DFT results

Y4Se3 in R-3m
functional: WC
volume: 25 Å³ per atom

ordered CuIn0.5Al0.5O2 in R-3m, +2% uniaxial strain along [0001]
functional: MACE-MPA-0 (machine-learned potential)
volume: 12 Å³ per atom

AgAlSSe in R3m, -1.5% biaxial strain in the (0001) plane
functional: PBEsol
volume: 23 Å³ per atom

ReMo3S8 in Pmm2, -3% uniaxial strain along [100]
functional: GFN1-xTB (tight binding)
remark: doubtful: it relaxed to a cell whose proportions differ from the given one's by over 8%
volume: 17 Å³ per atom

Zr3BC2 in I4/mmm, at 16 GPa
functional: PET-OMat-S (machine-learned potential)
volume: 13 Å³ per atom

SnTi3 in Pm-3m
functional: LDA
volume: 17 Å³ per atom

ordered Ga0.5Al0.5Sb in C2/m
functional: PBE
volume: 24 Å³ per atom

zinc-blende GaSb in F-43m
functional: r²SCAN
volume: 29 Å³ per atom

W2Ta5C7 in R-3m, at 5 GPa
functional: PBE
volume: 11 Å³ per atom

Ni3PtGeSi3 in Pm, +1% biaxial strain in the (001) plane
functional: MACE-MPA-0 (machine-learned potential)
volume: 13 Å³ per atom

fcc Ag
functional: PBE+D3
volume: 17 Å³ per atom
lab value: volume 17.05 Å³/atom (293 K, diffraction)

Sn2AlLiP4 in I-4
functional: PBE+D3(BJ)
volume: 23 Å³ per atom